Computed values

BaAl2S4 in P4/nbm, (100) surface, 7.7 Å film | HISS+SOC | theoretical direct band gap 4.966 eV [expt.: bulk BaAl2S4 (cubic, Pa-3): band gap 4.1 eV]
RbAuBr4 in P21/c | DFT (PBEsol) | theoretical direct band gap 1.537 eV
Sc4TiO4Se4 in C2/m, (100) surface, 19.7 Å film | HSE12s (remark: doubtful) | theoretical direct band gap 0.252 eV
cubic Ca6Sn2O in Fm-3m, No. 225 | PBEsol+D3(BJ) | theoretical direct band gap 0.279 eV
trigonal HgZn3S4 (11-20) in P3m1, No. 156, 5.8 Å film | hybrid DFT (HSE06) | theoretical direct band gap 3.086 eV
trigonal PbI2 (lead(II) iodide) in P3m1, No. 156, nanosheet, 3 layers | hybrid DFT (HSE06) | theoretical direct band gap 3.079 eV [expt.: PbI2 (R-3m): band gap 2.8 eV (film, 2 layers, scanning tunnelling spectroscopy)]
rhombohedral CdS (cadmium sulphide) in R3m, No. 160, (11-20) surface, 4.1 Å film | hybrid DFT (HSE06) | theoretical direct band gap 3.186 eV [expt.: bulk CdS (P63mc): band gap 2.42 eV]
Ca2SnS4 in Pbam | hybrid DFT (HSE06) | theoretical direct band gap 1.856 eV